First-principles data

| compound | symmetry | system | measured | functional | remark | result |
|---|---|---|---|---|---|---|
| Bi2SSeTe | R3m | - | - | PBE+D3(BJ) | - | a-axis length 4.171 Å; unit-cell edge length c 28.67 Å; crystal density 7.572 g/cm^3; nearest-neighbor distance averaged over all atoms 2.948 Å; minimum first-shell distance around S 2.964 Å; maximum distance from S to its first-shell neighbors 3.003 Å |
| YLuSi2O7 | C2 | - | - | PBEsol | - | a-axis length 6.780 Å; b lattice parameter 8.851 Å; unit-cell edge length c 4.726 Å; crystal density 5.170 g/cm^3; nearest-neighbor distance averaged over all atoms 1.740 Å; cell angle beta (conventional cell) 101.9 ° |
| Hg5S3Se2 | #160 | +2% (0001) biaxial strain | - | PBEsol | - | a-axis length 4.314 Å; unit-cell edge length c 50.99 Å; crystal density 7.620 g/cm^3; nearest-neighbor distance averaged over all atoms 2.595 Å; minimum first-shell distance around Se 2.648 Å; maximum distance from Se to its first-shell neighbors 2.677 Å |
| RbFePBr | #9 | uniaxial strain ε = +3% along [001] | - | PBEsol | doubtful | a-axis length 7.237 Å; b lattice parameter 11.75 Å; unit-cell edge length c 5.395 Å; crystal density 3.932 g/cm^3; nearest-neighbor distance averaged over all atoms 2.491 Å; minimum first-shell distance around Rb 3.409 Å |
| SrMg2Sb2 | P-3m1 | - | a = 4.7, c = 7.83 Å (diffraction), density 4.2 g/cm³ (Al2CaSi2 type, X-ray density) | PBE | - | a-axis length 4.742 Å; unit-cell edge length c 7.869 Å; crystal density 4.115 g/cm^3; nearest-neighbor distance averaged over all atoms 2.989 Å |
| MnCoTe2 | #51 | - | - | PBEsol | - | a-axis length 5.284 Å; b lattice parameter 3.886 Å; unit-cell edge length c 6.923 Å; crystal density 8.622 g/cm^3; nearest-neighbor distance averaged over all atoms 2.594 Å; minimum first-shell distance around Te 2.568 Å |
| In3GaSe4 | #97 | +1.2% (110) biaxial strain | - | PBEsol | - | a-axis length 7.803 Å; unit-cell edge length c 6.772 Å; crystal density 5.882 g/cm^3; nearest-neighbor distance averaged over all atoms 2.794 Å; minimum first-shell distance around Se 2.622 Å; maximum distance from Se to its first-shell neighbors 2.627 Å |
| Ti3Ta2Ru4Cu | #99 | +0.8% (001) biaxial strain | - | PBEsol | - | a-axis length 3.080 Å; unit-cell edge length c 15.50 Å; crystal density 10.99 g/cm^3; nearest-neighbor distance averaged over all atoms 2.650 Å; minimum first-shell distance around Ru 2.626 Å; maximum distance from Ru to its first-shell neighbors 3.395 Å |
| cuprous chromite (CuCrO2) | #12 | +1% (001) biaxial strain | - | PBEsol | - | a-axis length 4.980 Å; b lattice parameter 2.988 Å; unit-cell edge length c 5.934 Å; crystal density 5.756 g/cm^3; nearest-neighbor distance averaged over all atoms 1.871 Å; minimum first-shell distance around Cu 1.837 Å |
| NbMoS4 | - | freestanding sheet | - | PBEsol | - | a-axis length 3.233 Å; b lattice parameter 5.604 Å; nearest-neighbor distance averaged over all atoms 2.410 Å; thickness between the outermost atoms 3.117 Å; minimum first-shell distance around S 2.402 Å; maximum distance from S to its first-shell neighbors 2.455 Å |
| barium calcium tungstate (Ba2CaWO6) | #87 | - | a = 5.936, c = 8.393 Å (powder X-ray diffraction) | r2SCAN | - | a-axis length 5.937 Å; unit-cell edge length c 8.465 Å; crystal density 6.619 g/cm^3; nearest-neighbor distance averaged over all atoms 2.145 Å |
| Pb4S2SeTe | #25 | under an applied pressure of 4 GPa | - | rev-vdW-DF2 | - | a-axis length 4.148 Å; b lattice parameter 4.435 Å; unit-cell edge length c 11.50 Å; crystal density 8.635 g/cm^3; nearest-neighbor distance averaged over all atoms 2.808 Å; minimum first-shell distance around Te 3.022 Å |
| Na5V2O6 | P-31m | - | - | PBE+U | - | a-axis length 5.567 Å; unit-cell edge length c 6.414 Å |
| Sc5AlN6 | #12 | uniaxial strain ε = +1% along [100] | - | PBE | - | a-axis length 16.47 Å; b lattice parameter 3.142 Å; unit-cell edge length c 5.455 Å; crystal density 4.191 g/cm^3; nearest-neighbor distance averaged over all atoms 2.202 Å; minimum first-shell distance around N 2.161 Å |
| beta-InSe | P63/mmc | - | a = 4, c = 16.62 Å (β, exfoliated flakes, X-ray diffraction), density 5.55 g/cm³ (hexagonal) | PBE+D3(BJ) | - | a-axis length 4.027 Å; unit-cell edge length c 16.74 Å; crystal density 5.476 g/cm^3; nearest-neighbor distance averaged over all atoms 2.658 Å; minimum first-shell distance around Se 2.658 Å; maximum distance from Se to its first-shell neighbors 2.658 Å |
| In2SeS | - | sheet | - | PBE | - | a-axis length 3.988 Å; nearest-neighbor distance averaged over all atoms 2.611 Å; thickness between the outermost atoms 5.274 Å |
| La2CuTiS6 | #225 | - | - | PBEsol | - | a-axis length 9.249 Å; crystal density 4.882 g/cm^3; nearest-neighbor distance averaged over all atoms 2.491 Å |
| KRbCd2O3 | #166 | - | - | PBE | - | a-axis length 6.903 Å; unit-cell edge length c 15.20 Å; crystal density 3.157 g/cm^3; nearest-neighbor distance averaged over all atoms 2.438 Å; minimum first-shell distance around K 3.451 Å; maximum distance from K to its first-shell neighbors 3.451 Å |
| β-NaFeO2-type zinc germanium nitride | - | - | a = 5.467, b = 6.446, c = 5.191 Å (powder XRD, on the paper's own axes) | PBEsol | - | a-axis length 5.459 Å; b lattice parameter 6.420 Å; unit-cell edge length c 5.197 Å; crystal density 6.054 g/cm^3; nearest-neighbor distance averaged over all atoms 1.906 Å |
| Ti2AlO4 | Fd-3m | at 6 GPa | - | PBEsol | - | a-axis length 8.200 Å; crystal density 4.499 g/cm^3; nearest-neighbor distance averaged over all atoms 1.840 Å; minimum first-shell distance around Al 1.749 Å; maximum distance from Al to its first-shell neighbors 1.749 Å; relative volume change -2.503 % |
| InGa2Bi3 | #156 | +1.6% (0001) biaxial strain | - | PBEsol | - | a-axis length 4.633 Å; unit-cell edge length c 11.12 Å; crystal density 7.079 g/cm^3; nearest-neighbor distance averaged over all atoms 2.778 Å; minimum first-shell distance around Bi 2.743 Å; maximum distance from Bi to its first-shell neighbors 2.908 Å |
| SmHfSi | I4/mmm | at 2 GPa | - | PBE | - | a-axis length 4.172 Å; unit-cell edge length c 15.99 Å; crystal density 8.519 g/cm^3; nearest-neighbor distance averaged over all atoms 2.917 Å; minimum first-shell distance around Si 2.822 Å; maximum distance from Si to its first-shell neighbors 3.215 Å |
| Ti3MoN2 | #44 | -3% (001) biaxial strain | - | PBE | - | a-axis length 4.042 Å; b lattice parameter 4.064 Å; unit-cell edge length c 8.842 Å; crystal density 6.118 g/cm^3; nearest-neighbor distance averaged over all atoms 2.029 Å; minimum first-shell distance around Mo 2.031 Å |
| In3Sb3SeTe8 | Cm | -1.6% biaxial strain in the (001) plane | - | PBE+D3(BJ) | - | a-axis length 21.47 Å; b lattice parameter 4.193 Å; unit-cell edge length c 11.15 Å; crystal density 6.693 g/cm^3; nearest-neighbor distance averaged over all atoms 2.918 Å; minimum first-shell distance around Se 2.710 Å |